Calculated properties

formula	space group	case	functional	result	lab value
polonium dioxide	Fm-3m	-	r2SCANh	computed least direct gap 4.19 eV; computed band gap with spin-orbit coupling 1.89 eV; density 10.00 g/cm³; energy above competing phases 88 meV/atom	density 8.96 g/cm³
α-germanium telluride	-	-	DFT-LDA	density 6.50 g/cm³	density 6.2 g/cm³ (rhombohedral, low-temperature, experimental density)
Na4AuSb2	R-3m	-	r2SCAN+rVV10	density 4.14 g/cm³; energy above competing phases 90 meV/atom; cohesive energy 2.41 eV/atom; states at Fermi level 0.41 per eV per atom	-
V2FeSi2	P4/mbm	-	r2SCAN meta-GGA	net magnetic moment 0.00 μB per atom	-
hafnium nitride	P63/mmc	-	r2SCAN meta-GGA	volume 11.6 Å³ per atom	HfN (Fm-3m): volume 11.53 Å³/atom (diffraction)
cadmium pyrophosphate	C2/m	-	r2SCAN meta-GGA	formation energy -2.12 eV per atom	-
SbCH3Cl2	P21/m	-	r2SCAN+rVV10	density 2.83 g/cm³; energy above competing phases 63 meV/atom; cohesive energy 3.37 eV/atom	-
CoRh2Ir2	I4/mmm	-	r2SCAN meta-GGA	formation energy 0.03 eV per atom	-
Pa2VO6	C2/c	-	r2SCAN+rVV10	mean voltage with Li down to 0.05 V 0.32 V; capacity for Li down to 0.05 V 528 mAh/g; change of volume with Li down to 0.05 V 84 %	-
lanthanum iodide	P-62m	-	r2SCAN meta-GGA	formation energy -1.75 eV per atom	LaI3 (Cmcm): formation enthalpy -668.9 kJ/mol, or -1.733 eV/atom (298 K)
NeK3Sb	Pm-3m	-	r2SCAN meta-GGA	formation energy -0.23 eV per atom	-
Y2SeS2	Fddd	-	HSE06 hybrid DFT	computed least direct gap 2.36 eV	-
CsBiP2S6	P21	-	r2SCAN+rVV10	volume 26.3 Å³ per atom	-
Li3Mn4Ni4Ge4	I-42m	-	r2SCAN meta-GGA	largest atomic moment 3.66 μB; magnetisation 0.93 T; size of the spin polarisation at Fermi level 35 %; lead of parallel spins over the best other order 167 meV per magnetic atom	-
MgZnBe4N4	R3m	-	HSEsol	computed band gap 3.29 eV	-
CaFeF5	C2/c	-	r2SCAN+U	computed least direct gap 3.65 eV	-
FeBe5	F-43m	-	r2SCAN meta-GGA	volume 8.4 Å³ per atom	-
CsBiSe2	R-3m	-	r2SCAN meta-GGA	volume 34.3 Å³ per atom	-
Cu3CoGe4O12	Im-3	-	r2SCAN meta-GGA	net magnetic moment 0.30 μB per atom	-
K2AgCuF6	Fm-3m	double counting: following, kelvin: 600	PBEsol+DMFT at 600 K, paramagnetic	paramagnet's gap by DMFT 3.9 eV; paramagnet's largest lasting local moment along one axis by DMFT 0.9 μB; largest instantaneous local moment along one axis by DMFT 0.97 μB	-
CsCl-type MgPd	Pm-3m	-	r2SCAN meta-GGA	density 6.91 g/cm³; cohesive energy 3.62 eV/atom; states at Fermi level 0.40 per eV per atom	-
Ba4Sr2Ta2O11	P1	-	HSE06 hybrid DFT	formation energy -3.01 eV per atom	-
Tl3TaS4	I-43m	-	DD-r2SCANH with spin-orbit coupling	computed band gap 3.08 eV	band gap 2.7 eV (optical absorption edge)
NaGaH4	I-42m	-	HSE06 hybrid DFT	computed least direct gap 6.45 eV	-